Calculated properties

Experimentally, unstrained Zn3Mn (α) has an ordered moment of 2.5 μB (for Mn, neutron diffraction). Zn₃Mn in P4/mmm, No. 123 (biaxially strained by +2.25% in the (100) plane) was studied in revPBE, where its density of states within about 0.4 eV of the Fermi level equals 0.456 states/eV per atom and its largest spin moment on one atom equals 3.165 μB.
Measurements on Ag2O (Pn-3m) find a volume of 17.50 Å³/atom (diffraction). Within PET-MAD-S 1.6 (machine-learned potential), cubic Ag₂O in Pn-3m, No. 224 is found to have a volume of 18.0 Å³ per atom.